PET-OMat-S+D3(BJ) (machine-learned potential) gives cubic Y4Sb2Te3 (space group P-43m, #215) an enthalpy of formation of -0.68 eV per atom. GFN1-xTB (tight binding) predicts that alpha-Ga2O3 (space group R-3c, #167) (under uniaxial strain of +1.5% in the [1-100] direction) has a volume of 10.5 Å³ per atom. Measurements on unstrained Ga2O3 (C2/m) find a volume of 10.44 Å³/atom (273 K, diffraction). PBE+U gives orthorhombic EuFe6Al6 (space group Immm, #71) a cell parameter a of 5.009 angstrom, a lattice parameter b of 8.587 angstrom and a c-axis length of 8.705 angstrom. PBE gives HfTiO4 (space group R-3m) an electron effective mass of 1.06 m₀. PBE+D3(BJ) predicts that LiV2O5 (space group Pmmn) has an enthalpy of formation of -2.32 eV per atom. GLLB-SC gives a sheet of BiGe2SbS5 a calculated VBM–CBM gap of 1.25 eV. HSE06@PBE gives rhombohedral InAlO3 (space group R32, #155) ((10-10) in-plane biaxial strain of -1%) a calculated lowest direct bandgap of 4.614 eV. PET-OMat-S (machine-learned potential) predicts that mohite (Cu2SnS3) ((001) in-plane biaxial strain of -1%) has a volume of 20.2 Å³ per atom. In the lab, unstrained Cu2SnS3 (Cc) shows a volume of 20.06 Å³/atom (293 K, diffraction). PBEsol predicts that ZnSiN2 (space group P3m1) (+2% uniaxial strain along [0001]) has a calculated lowest direct bandgap of 0.648 eV. PBEsol predicts that cubic TiGe (space group Fm-3m, #225) has a B_0 of 121 GPa. PBEsol predicts that trigonal VWTaC3 (space group P3m1, #156) has a theoretical density of 12.47 g/cm³, an average distance from each atom to its closest neighbor of 2.141 angstrom, a cell parameter a of 3.055 angstrom, a c-axis length of 7.443 angstrom and a mean bond length between the V site and its 6 nearest neighbours of 2.110 angstrom. PET-MAD-S 1.6 (machine-learned potential) predicts that tetragonal Si5C (space group I-4m2, #119) has a volume of 16.4 Å³ per atom. PET-OMat-S (machine-learned potential) gives rhombohedral RbAuC2N2 (space group R-3, #148) a volume of 27.5 Å³ per atom. When RbAuC2N2 (C2/c) is measured, the volume is 22.07 Å³/atom (diffraction). PBE+U gives triclinic Sr5Co2Cr3O14 (space group P1, #1) a calculated k-mesh bandgap (can be wider than the actual bandgap, values under 0.1 eV given as 0) of 1.16 eV. SevenNet-0 (machine-learned potential) gives rhombohedral InGa2AlO6 (space group R3, #146) a Hill shear modulus of 75.95 GPa, a VRH Young's modulus of 200.4 GPa, a C11 of 324.5 GPa, a C12 of 156.6 GPa, a C13 of 110.1 GPa and a C33 of 275.3 GPa. LDA (VWN) predicts that trigonal Sn2ZrS6 (space group P-3m1, #164) has a calculated VBM–CBM gap of 0.90 eV. PBE predicts that orthorhombic NbMoSi4 (space group Cmmm, #65) has a volume of 14.2 Å³ per atom. CHGNet 0.3.0 (machine-learned potential) predicts that tetragonal Sr2RhO4 (space group I4/mmm, #139) has a volume of 14.2 Å³ per atom. r2SCAN predicts that orthorhombic WMoN2 (space group Imm2, #44) (under uniaxial strain of -1% in the [100] direction) (remark: doubtful: the average over energy may be far from the value at the Fermi level itself, and can even change the other way) has an electronic density of states near the Fermi level (within about 0.2 eV) of 0.417 states/eV per atom. LDA predicts that cubic AlVRe2 (space group F-43m, #216) (under uniaxial strain of +3% in the [001] direction) has a DOS(E_F) of 0.912 states/eV per atom, a ⟨v_F⟩ of 3.756 10⁵ m/s, a strain energy E_s of 4.115 meV per atom and an axial stress under uniaxial loading (tensile positive) of 3.282 GPa. PBE gives tetragonal BiAlO3 (space group I4/mcm, #140) an electron effective mass of 0.23 m₀. GW (G₀W₀@PBEsol) predicts that orthorhombic BaI2 has a calculated lowest direct bandgap of 5.084 eV. PBE gives cubic MnZn (space group Pm-3m, #221) a magnetic moment per atom of 1.41 Bohr magnetons per atom. PBE predicts that InGaScAlO6 (space group R3) (+1.5% uniaxial strain along [0001]) has an average transverse strain of -0.342 %.